DFT results

At the r²SCAN level, barium titanium oxide (BaTiO3) [No. 38] shows a magnetic moment of 0.0 μB per atom.

According to r²SCAN+rVV10, Cs3Cd2I2Br5 [No. 139] has a change of the mean refractive index with pressure of 25.63 10⁻³ per GPa, a largest stress-optic coefficient of 12.62 per TPa, a largest acousto-optic figure of merit for longitudinal sound of 32.5 10⁻¹⁵ s³/kg and a largest Brillouin figure n⁷p²/ρv of 243.8 10⁻⁹ m² s/kg.

In the lab, TbNi2P2 (I4/mmm) shows a volume of 14.01 Å³/atom (diffraction). According to r²SCAN, terbium nickel phosphide (TbNi2P2) [No. 139] has a volume of 14 Å³ per atom.

According to PBE0, barium zinc oxide (BaZnO2) [No. 63] has a band gap by PBE0 of 3.40 eV.